DFT results

* Mg$_{2}$ScSn (P4/mmm), P = 6 GPa: LDA calculated band gap 0.0 eV
* SrZn2GeSi (I4mm): HSE06 calculated band gap 0.0 eV
* Zr$_{2}$Ti$_{3}$Al (R$\bar{3}$m): r²SCAN+SOC formation energy -0.1 eV per atom
* Sc2Au2CuAg (I4/mmm): HISS volume 18 Å³ per atom
* Ti$_{6}$C (P$\bar{3}$1m): r2SCAN formation energy -0.3 eV per atom
* rock-salt gallium telluride: HSE06 volume 25 Å³ per atom; vs experimental value: GaTe (C2/m): volume = 29.94 Å³/atom (diffraction)
* MnP-type nickel germanide: HSE06 lowest optical phonon at the zone centre (negative if imaginary) 107.9 cm⁻¹
* Fr$_{2}$BaPbF$_{6}$ (R3): PBEsol volume 24 Å³ per atom
* LiNbPtHg (F$\bar{4}$3m): WC electron effective mass 2.30 electron masses
* BaCa3Ge8 (R32), -4.5% uniaxial strain along [0001]: r2SCAN lowest optical phonon at the zone centre (negative if imaginary) -52.82 cm⁻¹
* SrAg2GaGe (I4mm): HSE06 lowest optical phonon at the zone centre (negative if imaginary) 51.48 cm⁻¹
* ScTiN (P$\bar{6}$m2): HSE06 lowest optical phonon at the zone centre (negative if imaginary) 102.0 cm⁻¹
* CaBi$_{2}$O$_{6}$ (P$\bar{3}$1m), ε$_{biax}$ = -1% in the (0001) plane: r2SCAN volume 15 Å³ per atom
* MgTi$_{4}$SnC$_{2}$ (P$\bar{6}$m2): r2SCAN formation energy -0.7 eV per atom
* ZnWO4 (I41/a): HISS calculated band gap 4.4 eV
* GaAlB2As4 (Amm2): OFR2 formation energy -0.1 eV per atom